Simulation summary

ZrAsH (space group P-6m2), (10-10) surface / r2SCAN / surface energy 1.82 J/m2
ZrBi (space group Cmcm, No. 63) / r2SCAN / bulk modulus 89 GPa
MgSb4Se7 (space group P-3m1, No. 164), temperature: 900, bands: hse06, carriers: holes, doping: 19 / phonons at Γ and the response to a field (r2SCAN+rVV10) / static permittivity, as AMSET was given it 88.1 / polar phonon's effective energy 23 meV
Cu2HgSiTe2Se2 (space group C2, No. 5) / r2SCAN+rVV10 / volume 24.8 Å³/atom
Sn2O3 (space group R-3, No. 148) / HSE06 / computed band gap 3.54 eV
PbCuAsO4 (space group P2/c), temperature: 600, bands: hse06, carriers: electrons, doping: 19 / perturbation theory (r2SCAN+U) / electronic permittivity, as AMSET was given it 3.9
Ge2Te3 (space group C2/c, No. 15) / HSE06 / computed least direct gap 1.76 eV / computed band gap with spin-orbit coupling 1.42 eV / density 4.47 g/cm³ / energy above competing phases 15 meV/atom
K3SbSe4 (11-20) surface (space group R3c, No. 161) / r2SCAN+rVV10 / ionization energy 4.20 eV
Ga3AsTeSe2 (space group Cm, No. 8) / rev-vdW-DF2 / density 5.18 g/cm³ / energy above competing phases 17 meV/atom
Ti5Zn2Al (space group P4/mmm, No. 123) / r2SCAN (remark: the magnetic order is undecided) / net magnetic moment 0.00 μB/atom
MnO2 (space group P-31m, No. 162) / r2SCAN+U / free path beyond which half of the heat is carried at 300 K by the Boltzmann equation in r2SCAN+U 85.5 nm / share of the heat-carrying phonons' scattering that is by four-phonon collisions at 300 K by the Boltzmann equation in r2SCAN+U 1.8 %
LiBi3S5 (space group C2/m, No. 12) / r2SCAN+rVV10 / net magnetic moment 0.00 μB/atom
Zr6CuO (space group P-1, No. 2) / r2SCAN / net magnetic moment 0.00 μB/atom
Sc2SeS2 (space group Fddd, No. 70), element: S / the Bethe-Salpeter equation for an X-ray absorption spectrum (on r2SCAN's bands) / cross-section at the first peak of the S K edge by the Bethe-Salpeter equation 0.18 Mb
MnP-type CrP / LDA / shear modulus 155 GPa / Young's modulus 381 GPa
Rb2SbF5 (space group Cmcm, No. 63) / HSE06 / computed band gap 6.04 eV
Heusler Co2MnSi (space group Fm-3m), (111) surface / r2SCAN / surface energy 2.81 J/m2
ZrSn2Se4 (130) surface (space group Pbam, No. 55) / r2SCAN+rVV10 / surface energy 0.23 J/m2
V3Cr2B6 (space group Cmmm, No. 65) / PBEsol / net magnetic moment 0.00 μB/atom
Hf5Bi4 (space group I4/m, No. 87) / r2SCAN+rVV10 / volume 25.8 Å³/atom
Y2TiAl3 (space group R-3m) / r2SCAN, from the Fermi surface / mean plasma frequency 1.55 eV
YNi2B2C (space group I4/mmm, No. 139) / PBEsol / computed band gap 0.00 eV; vs experiment: band gap = 0 eV (a metal, no gap)
Mg7Pt2Au2 (space group I4/mmm) / r2SCAN / volume 17.6 Å³/atom
SrAg2Se2 (space group P-3m1, No. 164) / Boltzmann equation in r2SCAN+rVV10 / mean width of the phonons, as a share of their frequency, at 300 K by the Boltzmann equation in r2SCAN 11.00 %
Co2Si3 (0001) surface (space group P63/mmc, No. 194), spin-paired calculation / r2SCAN / work function 4.82 eV
Na2BaGeO4 (space group I-42m, No. 121), temperature: 300 / HSE06 / lattice thermal conductivity along c at 300 K by the Boltzmann equation in HSE06 1.59 W/(m K)
Nd2Hg5 (space group Ibam, No. 72) / r2SCAN / bulk modulus 64 GPa
LiSrCd4 (space group P6/mmm) / r2SCAN / density 5.89 g/cm³ / energy above competing phases 20 meV/atom / cohesive energy 1.56 eV/atom / states at Fermi level 0.40 per eV per atom
stannite-type Cu2ZnGeSe4 / r2SCAN / density 5.54 g/cm³ / energy above competing phases 8 meV/atom / cohesive energy 3.34 eV/atom; vs experiment: density = 5.5 g/cm³ (tetragonal stannite, observed)
Mn4Fe2Ga3 (space group I4/mmm, No. 139) / r2SCAN / bulk modulus 99 GPa
BiSbSeBr (space group R-3m, No. 166) / r2SCAN+rVV10 / net magnetic moment 0.00 μB/atom
Ti2ZnN (space group Cmcm, No. 63) / r2SCAN / mean ε2 of the transitions between bands from 800 to 2500 nm 34.2 / mean absorption of a small sphere in water from 700 to 1350 nm 5.0 μm² per μm³ / mean absorption of a small sphere in water from 400 to 700 nm 15.7 μm² per μm³